Simulation summary

r2SCAN+rVV10 run on 2H-silver nickelate (P63/mmc) finished: density of states at the Fermi level = 0.379 states/eV per atom, spin polarisation near the Fermi level = 100 %, largest local spin magnetic moment μ_spin = 0.966 Bohr magnetons; vs lab value: AgNiO2 (2H hexagonal, charge-ordered sqrt3 x sqrt3 cell, P6322): ordered moment = 1.522 μB (for Ni, 4 K, neutron powder diffraction)
PBE run on Ag4PdNiSn2 (P-4m2) (remark: doubtful) finished: density of states at the Fermi level = 0.430 states/eV per atom
PBE run on BaGeO2S (P4/mmm), at 10 GPa finished: density of states at the Fermi level = 0.193 states/eV per atom
PBE+D3(BJ) run on Se (selenium) (C2/m), at 1.5 GPa (remark: doubtful: the k-mesh, or the interpolation on it, may be too coarse) finished: density of states at the Fermi level = 0.091 states/eV per atom
PBE run on TiTa (Cmmm), -1% biaxial strain parallel to (010) finished: density of states at the Fermi level = 1.836 states/eV per atom, mean Fermi speed = 3.419 10⁵ m/s, E_strain = 2.303 meV atom⁻¹, average of the two in-plane principal stresses (tension taken as positive) = -1.991 GPa
PBEsol run on fcc titanium finished: density of states at the Fermi level = 1.653 states/eV per atom, mean Fermi speed = 3.617 10⁵ m/s, modulus of rigidity (Hill average) = 36.63 GPa, polycrystalline Young's modulus (Hill) = 99.27 GPa, elastic stiffness c11 = 139.3 GPa, elastic stiffness c12 = 101.7 GPa; vs lab value: Ti (α hcp, P63/mmc): shear modulus = 43 GPa; Ti (α, P63/mmc): Young's modulus = 105 GPa (commercially pure)
PBE run on MoZrC2 (P63mc), at 6 GPa (remark: doubtful) finished: density of states at the Fermi level = 0.571 states/eV per atom
optB88-vdW run on InGaAsSb (R3m) finished: density of states at the Fermi level = 0.115 states/eV per atom
RPBE run on TiGe2 (Immm) finished: density of states at the Fermi level = 0.614 states/eV per atom, mean Fermi speed = 5.493 10⁵ m/s
PBE run on Mg3Al4 (C2/m), +2% biaxial strain parallel to (001) finished: density of states at the Fermi level = 0.379 states/eV per atom
revTPSS run on TiMo (Cmmm), at 8 GPa finished: density of states at the Fermi level = 1.111 states/eV per atom, mean Fermi speed = 4.654 10⁵ m/s
PBEsol run on ordered HgTe0.5S0.5 (R-3m), in the unit cell of In2TeS finished: density of states at the Fermi level = 0.630 states/eV per atom, mean Fermi speed = 6.764 10⁵ m/s